crystal  space group  case  method  remark  result  experimental value
Mg2LiInSe4  Cm  -  HSE  -  calculated lowest direct bandgap 2.256 eV  -
Pb2Cd2S3Te  R3m  -  AM05  -  calculated lowest direct bandgap 1.217 eV  -
CaSrSTe  R3m  -  rSCAN  -  calculated lowest direct bandgap 2.644 eV  -
Ca3SeC3  P-6m2  -  HSE  -  calculated lowest direct bandgap 2.796 eV  -
Cs4Cu4Te3Se  Cm  -  HSE  -  calculated lowest direct bandgap 2.571 eV  -
ZnSiN2  I-42d  at 10 GPa  GW (G0W0 from r²SCAN)  -  calculated lowest direct bandgap 4.985 eV  -
beta-As2Te3  R-3m  uniaxially strained by -4.5% along [0001], zero transverse strain  HISS  -  calculated lowest direct bandgap 0.372 eV  unstrained As2Te3 (C2/m): band gap = 1.0 eV (298 K)
BS  Fmm2  -  HSE06+D3  -  calculated lowest direct bandgap 4.351 eV  -
Cd3ZnTe4  I-42m  -  r²SCAN  -  calculated lowest direct bandgap 1.270 eV  -
CaY2SnO6  R3  (10-10) in-plane biaxial strain of +3%  optB86b-vdW  -  calculated lowest direct bandgap 3.604 eV  -
Tl2HSBr  P21/m  -  GGA-PBEsol  -  calculated lowest direct bandgap 1.610 eV  -
W2MoS6  Cm  ε_biax = +2.4% in the (001) plane, all other strains zero  vdW-DF-C09  -  calculated lowest direct bandgap 1.351 eV  -
ScRhZn4  F-43m  +1.2% uniaxial strain along [001]  sX-LDA  -  calculated lowest direct bandgap 0.624 eV  -
Na2LaO6I  R-3  (11-20) in-plane biaxial strain of -1%  r²SCAN+rVV10  -  calculated lowest direct bandgap 3.733 eV  -
K2AlH5  P4/mmm  -  r²SCAN  -  calculated lowest direct bandgap 3.156 eV  -
SnGeSb2S5  R3m  -  optB88-vdW  doubtful: the gap is so narrow that the bands may be crossed or inverted  calculated lowest direct bandgap 0.130 eV  -
Cd4STe3  R3m  -  HSE  -  calculated lowest direct bandgap 1.057 eV  -
zinc-blende AlP  -  (110) in-plane biaxial strain of +0.5%  r²SCANh  -  calculated lowest direct bandgap 4.393 eV; E(ε) − E(0) 0.562 meV/atom; average of the two in-plane principal stresses (tension taken as positive) 0.962 GPa  unstrained AlP (cubic, F-43m): smallest direct gap = 3.6 eV (4.2 K, at Γ point)
K3SbTe3  R3m  -  HISS  -  calculated lowest direct bandgap 1.824 eV  -
rucklidgeite (PbBi2Te4)  -  -  DD-r²SCANH  -  calculated lowest direct bandgap 0.986 eV  -
Ba2SSe  R-3m  -  HSE  -  calculated lowest direct bandgap 3.163 eV  -
SO2Cl2  Fdd2  at 2 GPa  DD-r²SCANH  -  calculated lowest direct bandgap 7.621 eV  -
AgMn2InTe4  I-42m  -  r²SCAN+SOC  -  calculated lowest direct bandgap 1.453 eV  -
2H-Si  -  -  HSE  -  calculated lowest direct bandgap 1.722 eV  Si (phase not stated): smallest direct gap = 3.4 eV (4.2 K, at Γ point)
MgBiO3  R-3  -  HISS  -  calculated lowest direct bandgap 3.180 eV; directionally averaged hole effective mass (harmonic mean) 1.479 m₀; Voigt–Reuss–Hill shear modulus 79.02 GPa; Young's modulus E in the Hill approximation 201.9 GPa; elastic constant C11 265.9 GPa; elastic constant C12 102.2 GPa  -
K3RbS2  P-4m2  at p = 0.5 GPa  DFT-LDA  -  calculated lowest direct bandgap 2.234 eV  -
Na2Mg2PAs  P4mm  -  HSE  -  calculated lowest direct bandgap 2.101 eV  -
RbInS2  I4/mcm  -  optB88-vdW  -  calculated lowest direct bandgap 2.047 eV  -
SnCdSe2  Pmmn  -  HSE  -  calculated lowest direct bandgap 1.106 eV  -
AgGaSTe  I212121  -  HISS  -  calculated lowest direct bandgap 2.045 eV; directionally averaged hole effective mass (harmonic mean) 0.323 m₀  -
Sn3SSe5  R3  +2.4% shear strain between [1-100] and [11-20]  HSE06+D3(BJ)  -  calculated lowest direct bandgap 1.513 eV  unstrained Sn3SSe5 (alloy, P-3m1): optical gap = 1.41 eV (300 K, piezoreflectance)
As2Se3  C2/m  [010] axis strained uniaxially by -0.5%  rev-vdW-DF2  -  calculated lowest direct bandgap 0.636 eV  unstrained As2Se3 (phase not stated): smallest direct gap = 2.0 eV (single crystal, 300 K, optical absorption)